{"formula": "molybdenum ditelluride", "case": "nanosheet", "xc": "PBEsol", "electron affinity χ [eV]": 3.73}
{"formula": "MnP-type nickel germanide", "experimental value": "volume 13.40 Å³/atom (diffraction)", "xc": "PBE", "average volume per atom [A^3/atom]": 13.7}
{"formula": "(11-20)-oriented ordered Mg0.5Zn0.5O surface", "sg": "P3m1", "case": "9.8 Å slab", "experimental value": "Mg0.5Zn0.5O (alloy, P63mc): band gap 4.5 eV (film)", "xc": "HSE06", "calculated minimum direct band gap [eV]": 3.760}
{"formula": "(110)-oriented ordered Hf0.5Zr0.5O2 surface", "sg": "I41/a", "case": "5.4 Å slab", "xc": "TPSS", "calculated band-gap energy [eV]": 3.01}
{"formula": "CdAl4", "sg": "R-3m", "xc": "PBEsol", "average volume per atom [A^3/atom]": 17.4}
{"formula": "Sn2Pt2S7Se", "sg": "Cm", "case": "nanosheet, 1 ML", "xc": "optB88-vdW", "remark": "doubtful", "ionization potential [eV]": 6.54}
{"formula": "Li3AlH6", "sg": "R-3", "case": "Ge substituting for Al (site 2 of 2), 1 in 4", "xc": "r2SCAN", "lattice parameter a [Å]": 8.011, "c lattice constant [Å]": 9.497, "average bond length at the dopant site (6 nearest neighbors) [Å]": 1.781, "lattice volume change on a per-atom basis [%]": 2.614}
{"formula": "SnCN2H5I3", "sg": "Amm2", "experimental value": "a = 6.329, b = 8.955, c = 8.946 Å (340 K, diffraction, on the paper's own axes)", "xc": "LDA", "lattice parameter a [Å]": 6.270, "b-axis lattice constant [Å]": 8.562, "c lattice constant [Å]": 8.700, "ρ [g cm⁻³]": 3.872, "mean nearest-neighbour (NN) spacing [Å]": 1.678, "mean nearest-neighbour (NN) distance of iodine for a coordination number of 5 [Å]": 3.037}
{"formula": "(11-20)-oriented 9R-zinc sulfide surface", "sg": "R3m", "case": "7.7 Å slab", "experimental value": "bulk ZnS (sphalerite, F-43m): band gap 3.6 eV (at Γ)", "xc": "r2SCAN", "calculated minimum direct band gap [eV]": 3.090}
{"formula": "TaWSi4", "case": "(010) film, about 8 Å thick ({001} on the underlying tetragonal axes), with Al for the outermost Si", "xc": "LDA", "work function φ [eV]": 3.20}
{"formula": "Mg-Sc compound Mg2Sc", "sg": "P63/mmc", "case": "neutral magnesium-site vacancy (V_Mg), 24-atom supercell", "xc": "r2SCAN", "average displacement of first-nearest-neighbor atoms away from the defect site [Å]": -0.003, "largest displacement of a host atom [Å]": 0.040}
{"formula": "indium gallium aluminum nitride In2Ga3AlN6", "sg": "P3m1", "case": "cadmium dopant on an aluminum site (Cd_Al), substituted fraction x = 1/4", "xc": "PBE+D3", "remark": "doubtful: a missing or small moment may come from starting with too little spin, or none", "total spin moment per cell [μB]": 0.000, "largest local magnetic moment (spin contribution) [μB]": 0.000}